Calculated properties

Crystal  Space group  Case  Theory  Remark  Result  experimental value
ordered ZnTe0.25Se0.75  R3m, #160  -  phonons at Γ and the response to a field (r2SCAN+rVV10)  -  total (electronic + ionic) dielectric constant passed to AMSET 9.8; effective phonon energy for polar optical scattering 29 meV  -
Pd4Zr3Ge4  Immm, #71  -  DFT-PBEsol  -  shear modulus 76 GPa; Young's modulus E 198 GPa  -
FeCuO3  C2/m, #12  -  r2SCAN+U  -  maximum local moment m_max 3.84 μB; saturation magnetisation μ_0M_s 0.00 T; energy by which FM order is favored over the best competing order -46 meV per magnetic atom  -
Zn2SrO3  Immm, #71  -  HSE06 with spin-orbit coupling where it matters, averaged at 300 K, over all directions  -  HSE06 mean hole effective mass mh* 1.10 mₑ  -
Zn2Ba3P4  C2/m, #12  -  DFT-r2SCAN  -  shear modulus 31 GPa; Young's modulus E 77 GPa  -
IrBa3O5  Immm, #71  (011) surface plane  DFT-r2SCAN  -  WF 1.6 eV  -
Ni2BaF6  Pnma, #62  -  r2SCAN+U  -  maximum local moment m_max 1.74 μB; saturation magnetisation μ_0M_s 0.00 T; energy by which FM order is favored over the best competing order -27 meV per magnetic atom  -
CuHo5S4  I4/m, #87  (310) surface plane  DFT-r2SCAN  -  surface energy γ 0.8 J/m2  -
ordered Mg0.4Cd0.2Zn0.4S  Imm2, #44  -  an optimally tuned hybrid (PBE-based)  -  tuned short-range Fock exchange fraction α 29.7 %; spread Ω of the Wannier function used in the optimal tuning 2.77 Å²  -
phoenicochroite (basic lead chromate)  -  -  r2SCAN0  -  net magnetic moment μ 0.0 μB/atom  -
InCu2Ce  Fm-3m, #225  -  DFT-r2SCAN  -  incompressibility 79 GPa  bulk modulus 97 GPa (295 K, powder X-ray diffraction under pressure)
defect chalcopyrite cadmium gallium telluride  -  start: r²SCAN  G₀W₀@r2SCAN  -  minimum direct band gap Eg (G0W0 on r2SCAN) 2.23 eV; difference between the direct and fundamental band gaps (G0W0 from r2SCAN) 0.00 eV  -
Ga2SiS  I-42d, #122  -  DD-RSH-CAM with spin-orbit coupling  -  calculated DD-RSH-CAM minimum direct gap minus fundamental gap 0.18 eV  -
SnPb3Te4  R-3m, #166  temperature: 600, bands: hse06, carriers: holes, doping: 19  AMSET without the carriers' screening of phonons (r2SCAN's bands fitted to HSE06's, with spin-orbit coupling)  -  ratio of POP to total scattering rate for holes in the pristine crystal at T = 600 K 93 %; polar optical phonon scattering rate of holes in the pure crystal at 600 K 74.6 per ps; p-type conductivity at p = 10¹⁹ cm⁻³ and 600 K (AMSET) 301 S/cm; S (AMSET, p = 10¹⁹ cm⁻³, T = 600 K) 238 μV K⁻¹  -
stannum indium sulfide  R3m, #160  gap: own, wavelength: 589, thickness: 500  r2SCAN with independent particles and HSEsol's gap, where absorption reaches 1 per μm  0.97 eV above the gap  E(α = 1 μm⁻¹) 2.28 eV  -
ordered Sb2Se2.625S0.375  P-1, #2  -  DFT-r2SCAN  -  calculated Kane energy at the minimum direct band gap 0.34 eV  -
AlGa2P3  I-4m2, #119  -  DFT-HSE06  -  κ_lat (a axis, 300 K, HSE06 BTE) 55.72 W/m·K; HSE06 phonon thermal conductivity in the b direction at room temperature from Boltzmann transport theory 55.72 W/m·K; component of the lattice thermal conductivity tensor along c at room temperature (DFT-HSE06, BTE) 40.60 W/m·K; cutoff MFP giving half of the total lattice thermal conductivity at room temperature by the BTE with the HSE06 hybrid functional 732.3 nm; mean lattice contribution to the thermal conductivity at room temperature with all elements monoisotopic (Boltzmann equation, HSE06) 52.31 W/m·K; 4ph share of the total scattering rate of heat-carrying phonons at room temperature (HSE06 phonon BTE) 6.7 %  -
lithium manganese hydroxyphosphate  P-1, #2  temperature: 300, mass of: Li, mass: 1.0  Boltzmann equation in r2SCAN, with Li's mass set to 1  without scattering by spins  b-axis lattice thermal conductivity at room temperature (BTE, r2SCAN) with the atomic mass of one element changed 7.37 W/m·K; κph ∥ c (300 K, phonon BTE, DFT-r2SCAN, modified mass for one element) 6.30 W/m·K  -
In2Se3  Cc  -  r2SCAN+rVV10  -  volumetric mass density 5.33 g cm⁻³; energy above the lowest-energy combination of other phases 9 meV atom⁻¹; E_coh 3.34 eV atom⁻¹  In2Se3 (hexagonal): density 5.8 g/cm³ (298 K); In2Se3 (phase not stated): cohesive energy 3.05 eV per atom (heats of formation)
Mo3Se3I  R-3, #148  -  r2SCAN+rVV10  -  net magnetic moment μ 0.0 μB/atom  -
Tc2ZrPa  P21/m, #11  -  DFT-r2SCAN  -  E_f -0.3 eV atom⁻¹  -
HfTl2Te3  P21/m, #11  -  DFT-HSE06  -  calculated Eg^dir 0.45 eV  -
Gd5Y3O12  I212121  -  DFT-r2SCAN  -  phonon MFP at 50% of cumulative κL at room temperature from the Boltzmann transport equation with r2SCAN 141.9 nm; relative weight of four-phonon processes in the scattering of heat-conducting phonons at room temperature (r2SCAN Boltzmann transport) 2.1 %  -
Pb5Se6  C2/m, #12  -  r2SCAN+rVV10  -  E_f -0.5 eV atom⁻¹  -
cubic Laves phase Al2Gd  -  -  DFT-r2SCAN  -  net magnetic moment μ 2.5 μB/atom  saturation moment per atom 2.3 μB (MgCu2 type (C15), 0 K)
GaCd2CuTe4  I-42m, #121  -  DFT-HSE06  -  calculated Eg^dir 1.33 eV  -
ordered AgGa0.5Al0.5O2  P-3m1, #164  -  DFT-HSE06  -  calculated band gap Eg 2.5 eV  -
Cd2SiTe4  I-4  -  vdW-DF3-opt2  -  volumetric mass density 5.63 g cm⁻³; energy above the lowest-energy combination of other phases -3 meV atom⁻¹  -
cesium auride oxide  P63/mmc, #194  -  DFT-r2SCAN  -  incompressibility 11 GPa  -
strontium tellurate  Pbcn, #60  -  DFT-HSE06  -  calculated Eg^dir 4.46 eV; volumetric mass density 5.02 g cm⁻³; energy above the lowest-energy combination of other phases -130 meV atom⁻¹  -
Al2SrAs2O7  R-3c, #167  (11-20) surface plane  DFT-r2SCAN  -  surface energy γ 0.9 J/m2  -
CdWN2  P63/mmc  -  DFT-r2SCAN  -  average volume per atom 13 Å³/atom  -